Computed values

Crystal; Symmetry; Functional; Result; measured
Pb2Cu2Cl7; C2/m; r²SCAN+rVV10; "electron mass (along [10−1]) 0.69 m_e; electron mass (at 19° from [101]) 2.1 m_e; electron mass (along b) 23 m_e"; -
Tc₂O₅F₄; P2₁/c; r²SCAN+rVV10; electron mass (along c) 8.8 m_e; -
LiZnBO3; P-1; r²SCAN; "electron mass (at 15° from [1−1−1]) 0.48 m_e; electron mass (at 29° from the normal to the bc plane) 0.50 m_e; electron mass (at 22° from b) 0.54 m_e"; -
19H-SiC; -; r²SCAN; "electron mass (in the ab plane) 0.34 m_e; electron mass (along c) 3.6 m_e"; SiC (4H, P63mc): electron mass 0.42 m_e (in the basal plane, axially averaged analysis, ODCR), electron mass 0.33 m_e (along c, optically detected cyclotron resonance)
C₁₀H₁₈N₂O₇Zn; P1̄; r²SCAN+rVV10; "electron mass (at 7° from a) 3.0 m_e; electron mass (at 7° from b) 5.7 m_e"; -
Ra₃SrPo₄; Cmmm; r²SCAN+rVV10; "electron mass (along b) 0.37 m_e; electron mass (along a) 0.41 m_e; electron mass (along c) 0.42 m_e"; -
GaIF; P-1; r²SCAN+rVV10; "electron mass (at 11° from [1−11]) 0.20 m_e; electron mass (at 19° from b) 0.85 m_e; electron mass (at 27° from [1−10]) 1.5 m_e"; -
K2LiMgCl5; Cmc21; r²SCAN+rVV10; "electron mass (along a) 0.39 m_e; electron mass (along b) 0.46 m_e; electron mass (along c) 0.49 m_e"; -
NaRhBr4; C2/m; r²SCAN+rVV10; "electron mass (along b) 0.57 m_e; electron mass (at 2° from a) 2.2 m_e; electron mass (at 2° from the normal to the ab plane) 34 m_e"; -
KY(NH₂)₄; C2/c; r²SCAN; "electron mass (along b) 0.48 m_e; electron mass (at 13° from a) 0.50 m_e; electron mass (at 13° from the normal to the ab plane) 0.53 m_e"; -
Na₄Sc₃AlO₈; R3̄m; r²SCAN; "electron mass (in the ab plane) 0.70 m_e; electron mass (along c) 2.0 m_e"; -
C₇H₁₆NPSi; P2₁/m; r²SCAN+rVV10; "electron mass (at 11° from [10−1]) 2.5 m_e; electron mass (at 4° from [101]) 8.7 m_e; electron mass (along b) 17 m_e"; -
CrTaNbO₆; P4₂nm; r²SCAN+U; "electron mass (in the ab plane) 1.3 m_e; electron mass (along c) 33 m_e"; -
Li₇N₂At; R3m; r²SCAN; "electron mass (in the ab plane) 0.29 m_e; electron mass (along c) 0.25 m_e"; -
LuBiO3; Pnma; r²SCAN; "electron mass (along a) 0.47 m_e; electron mass (along b) 1.0 m_e; electron mass (along c) 1.4 m_e"; -
Li₃YSc₂Se₆; C2/m; r²SCAN; "electron mass (along b) 0.51 m_e; electron mass (at 9° from a) 0.55 m_e; electron mass (at 9° from the normal to the ab plane) 0.78 m_e"; -
Ca₂P₂S₆; C2/m; r²SCAN+rVV10; "electron mass (at 2° from a) 0.52 m_e; electron mass (along b) 0.53 m_e; electron mass (at 2° from the normal to the ab plane) 12 m_e"; -
Sr5TaN5; Pbcm; r²SCAN; "electron mass (along b) 0.36 m_e; electron mass (along c) 0.43 m_e; electron mass (along a) 0.46 m_e"; -
Rb₃AuGe₄; Pmmn; r²SCAN; "electron mass (along c) 0.40 m_e; electron mass (along a) 0.65 m_e; electron mass (along b) 0.92 m_e"; -
NaOsBr5; C2/c; r²SCAN+rVV10; "electron mass (at 3° from c) 3.4 m_e; electron mass (at 3° from the normal to the bc plane) 17 m_e; electron mass (along b) 36 m_e"; -
Ra₃CoNb₂O₉; P3̄m1; r²SCAN+U; "electron mass (in the ab plane) 1.3 m_e; electron mass (along c) 1.1 m_e"; -
CaTi₂TeO₈; C2/m; r²SCAN; "electron mass (along b) 0.95 m_e; electron mass (along a) 1.0 m_e; electron mass (normal to the ab plane) 8.0 m_e"; -
K₂PdTe₂; Immm; r²SCAN+rVV10; "electron mass (along a) 0.27 m_e; electron mass (along b) 0.31 m_e; electron mass (along c) 16 m_e"; -
In₃SiF₇; Cm; r²SCAN+rVV10; "electron mass (along b) 0.63 m_e; electron mass (along a) 0.68 m_e; electron mass (normal to the ab plane) 2.1 m_e"; -
Na2ZnPd2O6; C2/m; r²SCAN; "electron mass (along b) 1.6 m_e; electron mass (at 18° from a) 1.9 m_e; electron mass (at 18° from the normal to the ab plane) 3.4 m_e"; -
ordered Cs₀.₅K₀.₅ZnCl₃; C2/c; r²SCAN+rVV10; "electron mass (at 7° from c) 0.41 m_e; electron mass (at 7° from the normal to the bc plane) 0.53 m_e; electron mass (along b) 0.60 m_e"; -
Na₄CeY₃Se₈; R3̄m; r²SCAN+rVV10; "electron mass (in the ab plane) 0.60 m_e; electron mass (along c) 0.78 m_e"; -
CaCu₂F₁₂; P4̄m2; r²SCAN+rVV10; "electron mass (in the ab plane) 1.6 m_e; electron mass (along c) 0.53 m_e"; -
C₅H₄Cl₂Cu₃N₃; P2₁/m; r²SCAN+rVV10; "electron mass (at 27° from [10−1]) 1.8 m_e; electron mass (at 9° from [101]) 3.5 m_e; electron mass (along b) 12 m_e"; -
Cu2In2O5; Pna21; r²SCAN; "electron mass (along c) 0.28 m_e; electron mass (along b) 0.35 m_e; electron mass (along a) 0.39 m_e"; -
CsSrVSe₄; P2₁/m; r²SCAN+rVV10; "electron mass (along b) 1.1 m_e; electron mass (along a) 2.7 m_e; electron mass (normal to the ab plane) 7.9 m_e"; -
KTl3(SeO3)2; C2/m; r²SCAN; "electron mass (along b) 0.55 m_e; electron mass (at 8° from a) 0.74 m_e; electron mass (at 8° from the normal to the ab plane) 1.5 m_e"; -